DFT results

Crystal & Space group & System & Functional & V/N [Å3/atom] & experimental value \\
\hline
Ti3IrPdIn3 & P-6 & - & DFT (PBEsol) & 17.5 & - \\
CS14 & R-3m & - & rVV10 & 25.4 & volume = 25.30 Å³/atom (diffraction) \\
Zr3SiP & Cmcm & - & DFT (PBEsol) & 19.2 & - \\
AlNi4U & F-43m & +3% (001) biaxial strain & r2SCAN+rVV10 & 13.4 & - \\